Compound  Symmetry  experimental value  Functional  Formation energy [eV per atom]
KTa3Te6  C2/m, monoclinic  -  optB86b-vdW  -0.46
Cs2CaSiO4  Pmn2_1, orthorhombic  -  r²SCAN  -2.68
GeB2O3(OH)2  Cm, monoclinic  -  r²SCAN  -1.78
KLiSi2O5  P2_1, monoclinic  -  r²SCAN  -2.80
NbMoSi4  P4/mmm, tetragonal  -  r²SCAN  -0.44
LiBH4  F-43m, cubic  LiBH4 (Pnma): formation enthalpy -190 kJ/mol (at 298 K, by solution calorimetry)  r²SCAN  -0.26
NaTlSe  F-43m  -  r²SCAN  -0.66
hexagonal Rb3Bi  -  -  r2SCAN+rVV10  -0.48
CsLuTe2  R-3m, rhombohedral  -  r²SCAN  -1.57
Na2Li4Br3Cl3  P4mm  -  r²SCAN  -1.90
Zn2Sn5P4Cl4  P2/m, monoclinic  -  r²SCAN  -0.46
Li2CuB  P-3m1, trigonal  -  r2SCAN+rVV10  0.05
RbBaBi  Pnma, orthorhombic  -  HSE  -0.83
InSnPS  P3m1  -  r2SCAN+rVV10  -0.34
CsNbMoO6  Cc, monoclinic  -  r²SCAN  -2.54
Zr3CoIr2Sn3  P-62m, hexagonal  -  r²SCAN  -0.70
trigonal BaSi2  P-3m1, trigonal  BaSi2 (Pnma): formation enthalpy -36.6 kcal/mol (298 K)  r2SCAN+rVV10  -0.46
Nd4Cu3As8  P-42m, tetragonal  -  r²SCAN  -0.97
ScGe2F7  Immm, orthorhombic  -  r2SCAN+D4  -2.97
KGa2I3Br4  Cm, monoclinic  -  r2SCAN+rVV10  -0.97
CaBi  P63/mmc  -  r²SCAN  -0.94
Rb3InAs2  Ibam  -  r2SCAN+rVV10  -0.59
Mo2O6·H2O  Cmc21  -  r2SCAN+rVV10  -1.79
LuAlF6  Fm-3m, cubic  -  PBE0  -4.00